Calculated properties

formula; symmetry; system; method; remark; result; measured
rhombohedral trinickel diselenide; -; -; PET-OMAD-S (machine-learned potential); -; "shear modulus (Hill average) 51.92 GPa; Young's modulus (Hill average) 136.1 GPa; elastic constant C11 204.4 GPa; elastic constant C12 110.2 GPa; elastic constant C13 65.40 GPa; elastic constant C33 196.6 GPa"; -
TaSb2; C2/m; -; PET-OMAD-S (machine-learned potential); -; "shear modulus (Hill average) 72.46 GPa; Young's modulus (Hill average) 177.7 GPa; Poisson's ratio (Hill average) 0.226; longitudinal speed of sound in a polycrystal 4.394 km/s; transverse speed of sound in a polycrystal 2.613 km/s; elastic Debye temperature 306.8 K"; -
ilmenite-type cadmium titanate; -; -; DFT (PBEsol); -; "elastic constant C44 39.27 GPa; Poisson's ratio (Hill average) 0.357; longitudinal speed of sound in a polycrystal 6.360 km/s; transverse speed of sound in a polycrystal 2.996 km/s; elastic Debye temperature 441.2 K"; longitudinal speed of sound = 6.49 km/s (ilmenite structure, polycrystal), transverse speed of sound = 3.23 km/s (ilmenite structure, polycrystal)
half-Heusler MgCuSb; F-43m; -; DFT-LDA; without LO-TO splitting; highest zone-center phonon 224 cm⁻¹; -
BAl2P2As; P3m1; -; DFT (PBEsol); -; bulk modulus 94 GPa; -
2H-SiC; P63mc; +1% biaxial strain in the (0001) plane; DFT (PBE); -; calculated band gap 2.4 eV; unstrained SiC (2H, P63mc): band gap = 3.3 eV (298 K, indirect, approximate)
AlBAs2; P-4m2; -1% biaxial strain in the (001) plane; PBEsol+SOC; -; electron effective mass 0.42 electron masses; -
minrecordite (CaZnC2O6); -; -; DFT (PBEsol); -; calculated band gap 4.0 eV; -
antifluorite Na2S; Fm-3m; -; DFT-LDA; -; calculated band gap 2.6 eV; -
cubic CuAg2Sn; Fm-3m; -; DFT (PBEsol); -; formation energy 0.1 eV per atom; -
rock-salt scandium phosphide; -; -; PET-OMAD-S (machine-learned potential); -; bulk modulus 101 GPa; -
trigonal Zr2P2S; P-3m1; -; PET-MAD-S 1.6 (machine-learned potential); -; lowest optical phonon at the zone centre (negative if imaginary) 11.21 cm⁻¹; -
cubic K2MgZnF6; Fm-3m; -; DFT (PBEsol); -; static dielectric constant 8; -
stishovite (silica); -; -3.6% axial strain in the [110] direction; DFT (PBEsol); -; mean transverse strain 0.430 %; -
rock-salt cesium fluoride; -; -; DFT (PBE); -; volume 29 Å³ per atom; volume = 27.11 Å³/atom (diffraction)
antifluorite sodium selenide; Fm-3m; -0.5% biaxial strain parallel to (111); GW (G0W0@PBE); -; calculated band gap 3.6 eV; -